First-principles data

[GGA-PBEsol] intermetallic Zr₂TaBi (P4/mmm, No. 123): volume per atom = 21.3 Å³ per atom
[DFT-LDA] intermetallic Co₄Fe₂AlGa (P4/mmm, No. 123), m/n superlattice, m = 1, n = 1: volume per atom = 10.8 Å³ per atom
[HSE] HfTiInAl (P4mm): volume per atom = 18.8 Å³ per atom
[r²SCAN] intermetallic TiPtCuAu (I4̄m2, No. 119): volume per atom = 14.9 Å³ per atom
[r²SCAN-L] NaCl-type MgTe: volume per atom = 25.9 Å³ per atom [observed: MgTe (P63mc): volume 33.00 Å³/atom (diffraction)]
[HSE] rock-salt PbSe (Fm3̄m, No. 225): volume per atom = 29.4 Å³ per atom [observed: volume 28.45 Å³/atom (120 K, diffraction)]
[vdW-DF3-opt1] indium selenide (InSe) (Pnnm, No. 58) (remark: doubtful: it relaxed to a cell whose proportions differ from the given one's by over 8%): volume per atom = 25.8 Å³ per atom
[GGA-PBEsol] intermetallic Au₂InSn (P3̄m1, No. 164), m/n superlattice, m = 2, n = 2: volume per atom = 22.1 Å³ per atom